| Formula | Space group | Case | Functional | Remark | Result | expt. |
|---|---|---|---|---|---|---|
| MnCo7 | Fm-3m | - | DFT (PBEsol) | - | density of states within about 0.2 eV of the Fermi level 1.441 states/eV per atom; spin polarisation near the Fermi level -18.13 %; shear modulus (Hill average) 114.2 GPa; Young's modulus (Hill average) 286.2 GPa; elastic constant C11 281.7 GPa; elastic constant C12 148.8 GPa | - |
| MgZn2STeSe | C2 | - | DFT (PBEsol) | - | volume 24.2 Å³ per atom | - |
| CaBi2S4 | C2/m | - | DFT (r2SCAN) | - | static dielectric constant 24.5 | - |
| Cs2 I2 K1 Na1 O1 | Immm, no. 71 | - | r²SCAN+D3(BJ) | doubtful: the cell and its end members may not have kept one structure | energy of mixing from Cs2K2OI2 and Cs2Na2OI2 in the I4/mmm structure -1.632 meV/atom | - |
| ordered NiGe0.5Si0.5 | Pmc21, no. 26 | - | DFT (r2SCAN) | - | lattice constant a 3.371 Å; lattice constant b 5.709 Å; lattice constant c 5.235 Å; density 7.189 g/cm³; mean distance to the nearest neighbour 2.292 Å | - |
| Fe2Co | I4/mmm | at 12 GPa | MEAM (force field) | without LO-TO splitting | highest zone-center phonon frequency 315 cm⁻¹ | - |
| Co6 Ga2 V3 Zn1 | Immm, no. 71 | - | PET-OMat-S (machine-learned potential) | - | volume 11.9 Å³ per atom | - |
| N1 Zn1 Zr2 | R-3m, no. 166 | - | PET-MAD-S 1.6 (machine-learned potential) | - | elastic constant C44 87.25 GPa; Poisson's ratio (Hill average) 0.217; longitudinal speed of sound in a polycrystal 5.668 km/s; transverse speed of sound in a polycrystal 3.406 km/s; elastic Debye temperature 444.3 K | - |
| gamma-copper(I) iodide | F-43m, no. 216 | - | DFT (PBEsol) | - | volume 26.2 Å³ per atom | volume = 27.74 Å³/atom (diffraction) |
| zinc-blende ZnO | - | - | DFT (r2SCAN) | doubtful: two programs disagree under PBEsol | mean electronic relative permittivity 4.507; long-wavelength refractive index (mean over directions) 2.123 | ZnO (P63mc): electronic permittivity = 3.7; ZnO (zincite, P63mc): refractive index = 2.013 (at 589 nm) |
| L12 CrNi3 | Pm-3m | - | hybrid DFT (HSE06) | doubtful | volume 11.5 Å³ per atom | - |
| Li2 Se2 Sn1 Te2 Zn1 | C2, no. 5 | - | DFT (r2SCAN) | doubtful | mean electronic relative permittivity 6.505; long-wavelength refractive index (mean over directions) 2.551 | - |
| As4 Co2 La2 Ni1 Pt1 | C222, no. 21 | - | DFT (PBEsol) | - | Poisson's ratio (Hill average) 0.335; longitudinal speed of sound in a polycrystal 4.167 km/s; transverse speed of sound in a polycrystal 2.075 km/s; elastic Debye temperature 267.1 K | - |
| K5H4F | R-3m | +3.6% shear strain between [0001] and [11-20] | DFT (PBEsol) | without LO-TO splitting | highest zone-center phonon frequency 792 cm⁻¹ | - |
| Ag1 Au1 S1 | P21/m, no. 11 | - | HSE06+D3(BJ) | - | mean electron effective mass 0.14 electron masses | - |
| As2 Be1 Sr2 | Cmc21, no. 36 | with the lattice vectors of Sr2BeP2 | HSE12s | - | calculated band gap 0.00 eV | - |